Calculated properties

1. rhombohedral CoCO3 (cobaltous carbonate) in R-3c: vdW-DF-cx isotropic shear modulus 58.0 GPa, isotropic Young's modulus 152 GPa, isotropic Poisson's ratio 0.307, elastic constant C11 253 GPa, elastic constant C12 115 GPa, elastic constant C13 83.7 GPa
2. gamma-CsPbI3 in Pnma: r²SCANh lattice constant a 9.062 Å, lattice constant b 12.559 Å, lattice constant c 8.556 Å [experiment: a = 8.864, b = 12.484, c = 8.578 Å (295 K, diffraction, on the paper's own axes)]